Calculated properties

| crystal | symmetry | method | remark | result | experimental value |
|---|---|---|---|---|---|
| Pd3Pt3In2Ge | P-62m | DFT (r2SCAN) | - | bulk modulus 156 GPa | - |
| GdCuAs2 | P4/nmm | DFT (r2SCAN) | - | density ρ 8.09 g cm⁻³; energy relative to competing phases -39 meV per atom; E_coh per atom 4.33 eV/atom; N(EF) 0.22 per eV per atom | - |
| TiTa2O3 | P4/mmm | DFT (PBE) | - | volume 12.2 Å^3/atom | - |
| tetragonal KN3 | - | r2SCAN+rVV10 | - | volume 15.8 Å^3/atom | volume = 16.62 Å³/atom (diffraction) |
| PbU2O4Cl4 | P21/m | r2SCAN+rVV10 | - | bulk modulus 46 GPa | - |
| Fe2CrBr6 | P21/c | r2SCAN+U+rVV10 | - | formation energy from the elements -0.86 eV/atom | - |
| Rb2AgNiF5 | P4/mmm | r2SCAN+U | - | net magnetic moment μ 0.00 μB per atom | - |
| VP2O7 | P21 | PBE+U | the magnetic order is undecided | largest atomic magnetic moment 0.82 Bohr magnetons; magnetization 0.09 T; ferromagnetic stabilization energy relative to the lowest competing magnetic order 0.0 meV per magnetic atom | - |